According to PET-OMAD-S (machine-learned potential), CaSn2Bi2 (R-3m) has a lowest optical phonon at the zone centre (negative if imaginary) of 47.62 cm⁻¹.
According to DFT (r2SCAN), AgIn8 (I4/mmm) has a calculated band gap of 0.00 eV.
According to r2SCAN+rVV10, LiFeI<sub>4</sub> (#10) (spins alternating (001) planes) has a volume of 32.0 Å³/atom.
According to DFT (PBEsol), CaCrCoC2 (No. 119) (spins parallel) has a density of states within about 0.4 eV of the Fermi level of 0.687 states/eV per atom and a spin polarisation near the Fermi level of -4.37 %.
At the MACE-MPA-0 (machine-learned potential) level, MgNi<sub>2</sub>Ga (#221) shows an energy of formation of -0.33 eV/atom.
At the DFT (r2SCAN) level, C3H9Br2IS (C2/c) shows a volume of 15.4 Å³/atom. In experiments on C3H9Br2IS (C2/c), the volume is 15.46 Å³/atom (293 K, diffraction).
According to MVS, Ca<sub>2</sub>MnI<sub>6</sub> (#162) (at 1 GPa) has a largest spin moment on one atom of 4.504 μB.
According to DFT-LDA, CS<sub>2</sub> (#60) has a volume of 22.4 Å³/atom.